First-principles data

compound	symmetry	system	functional	remark	calculated energy band gap [eV]	observed
Cu2NiTi	-	(010)-oriented film, roughly 8 angstroms thick, using the ordered phase's crystallographic axes, outermost copper atoms replaced by silver	HSE	-	0.00	-
AlAsO4	Cmmm	-	HSE12	-	4.15	-
MgCdHg2Te4	R3m	-	HSE	-	0.70	-
AgBaGe2Mg	I-4m2	(100) facet, 6.8 Å thin film	HSE	-	0.00	-
AgPt	R-3m	(0001) facet, 9.4 Å thin film	TM	-	0.00	-
CsRhSe2	P-3m1	-	HSE	-	1.85	-
Ir6Al2B	-	(111) film, about 9 Å thick (on the ordered crystal's own axes), with In for the outermost Al	HSEsol	-	0.00	-
Co2MgNb	Fm-3m	-	LDA	-	0.00	-
BaGaPdSr	R3m	(11-20) facet, 6.7 Å thin film	HSE	-	0.00	-
Ba2MnO6Po	Fm-3m	(110) facet, 11.6 Å thin film	r²SCAN	not the ground state	0.63	-
CoGaGe	F-43m	(110) facet, 5.9 Å thin film	r²SCAN	-	0.00	-
HfZr2	P6/mmm	(11-20) facet, 9.9 Å thin film	HSE12s+SOC	-	0.00	bulk HfZr2 (phase not stated): band gap = 0 eV (a metal, no gap)
Y6Al2C	Fm-3m	-	HISS	-	0.00	-
MoV	Pmmn	-	r²SCAN	-	0.00	-
Au2Zn4Zr3	-	(001)-oriented film, approximately 14 Å in thickness, {10-11}-oriented with respect to the parent hexagonal axes	r²SCAN	-	0.00	-
As2IrLa	-	(11-20)-oriented film, ~10 Å thick, indexed on the ordered crystal's axes	GGA-PBEsol	-	0.00	-
AuBiMg2Pd4	R-3m	(11-20) facet, 4.5 Å thin film	GGA-PBEsol	-	0.00	-
Ag5BiPd6	Cmmm	(010) facet, 6.2 Å thin film	HSE	-	0.00	-
Ag2F8GaNi	Cmmm	-	HSE	doubtful	0.38	-
AsO8VY2	I-4m2	-	HSE	-	5.15	-
NiTe	R3m	2D form, 1-layer-thick film	LDA	-	0.00	-
AgLi5O4	C2/m	-	N12-SX	-	3.36	-
CdSSe2Sn2	I4/mmm	-	HSE	-	0.00	-
hcp Ca	P6_3/mmc	(0001) facet, 12.8 Å thin film	HSE	-	0.00	bulk Ca (Fm-3m): band gap = 0 eV (a metal, no gap)